rhombohedral In6GaAs7 (R3, no. 146); DFT-HSE06; calculated E_g (direct): 0.500 eV; hole conductivity effective mass (directional harmonic mean): 0.074 m_0
rhombohedral Pb2CdSnS4 (R-3m, no. 166); TM; calculated E_g (direct): 0.407 eV
tetragonal TaO2 (I4_1/a, no. 88), [110]–[001] shear strain: +4.5%; DFT-HSE06; calculated E_g (direct): 1.544 eV; strain energy per atom: 7.763 meV/atom; shear stress: 4.710 GPa [experimental value: TaO2 (P42/mnm): band gap 0.3 eV (film, spectroscopic ellipsometry)]
orthorhombic Ca2ZrSnO6 (Pmm2, no. 25); DFT-HSE06; calculated E_g (direct): 4.886 eV